{"compound": "rhombohedral Sc2O3", "space_group": "R-3, rhombohedral", "experiment": "Sc2O3 (cubic, Ia-3): band gap 6.0 eV", "method": "evGW@r2SCAN", "calculated band gap [eV]": 7.6}
{"compound": "monoclinic Rb4SiCN4", "space_group": "C2/m, monoclinic", "system": "in the K4SiCN4 lattice", "method": "SCAN0", "calculated smallest direct gap [eV]": 3.581}
{"compound": "trigonal Ga2AlN2Sb", "space_group": "P3m1, trigonal", "method": "WC", "remark": "doubtful: it includes the strain energy of another functional's geometry", "formation energy [eV/atom]": -0.5}
{"compound": "BeCN2", "space_group": "I-4m2", "system": "at 2.5 GPa", "method": "DFT-PBEsol", "remark": "without LO-TO splitting", "highest zone-center phonon frequency [cm-1]": 2182}
{"compound": "orthorhombic Ba2CuNiGe6", "space_group": "Amm2, orthorhombic", "method": "DFT-PBEsol", "volume [Å³/atom]": 20}
{"compound": "rhombohedral SrNiZn2", "space_group": "R3m, rhombohedral", "method": "PET-OMat-S (machine-learned potential)", "elastic constant C44 [GPa]": 10.00, "Poisson's ratio (Hill average)": 0.314, "longitudinal speed of sound in a polycrystal [km/s]": 3.725, "transverse speed of sound in a polycrystal [km/s]": 1.938, "elastic Debye temperature [K]": 232.3}
{"compound": "Ti6Nb3NiPd2", "space_group": "Cmmm", "system": "+3.38% shear strain between [100] and [001]", "method": "BEEF-vdW", "calculated band gap [eV]": 0.0}
{"compound": "MgHg2S3", "space_group": "Cmc21", "method": "DFT-PBEsol", "mean electron effective mass [m_e]": 0.11}
{"compound": "Mg2SiO4", "space_group": "Fd-3m", "system": "+3% biaxial strain in the (110) plane, other dimensions held", "experiment": "unstrained Mg2SiO4 (forsterite, Pnma): band gap 7.8 eV", "method": "DFT (r2SCAN)", "calculated band gap [eV]": 5.2}
{"compound": "tetragonal MgTaRh2", "space_group": "P4/mmm, tetragonal", "method": "hybrid DFT (HSE06)", "density of states within about 0.2 eV of the Fermi level [states/eV per atom]": 0.504, "mean Fermi velocity [10⁵ m/s]": 4.819}
{"compound": "PdAg3N", "space_group": "Pm-3m", "method": "DFT-PBEsol", "remark": "doubtful", "phonon-limited resistivity at 300 K [μΩ cm]": 21}
{"compound": "monoclinic V2S5", "space_group": "C2/c, monoclinic", "method": "DFT (r2SCAN)", "net magnetic moment [μB/atom]": 0.6}
{"compound": "Heusler Co2MnGa", "space_group": "Fm-3m, cubic", "system": "[110] axis strained uniaxially by +1.6%", "experiment": "unstrained Co2MnGa (Fm-3m): band gap 0 eV (a metal, no gap)", "method": "HSE12", "calculated band gap [eV]": 0.0}
{"compound": "ScTaO4", "space_group": "I41md", "method": "DFT-PBEsol", "mean electron effective mass [m_e]": 0.88}
{"compound": "Ag2AlGaSSe3", "space_group": "P1", "method": "DFT (r2SCAN)", "volume [Å³/atom]": 24}
{"compound": "monoclinic Au2Ag8InSb", "space_group": "C2/m, monoclinic", "system": "at 5 GPa", "method": "DFT (r2SCAN)", "lowest optical phonon at the zone centre (negative if imaginary) [cm⁻¹]": 55.39}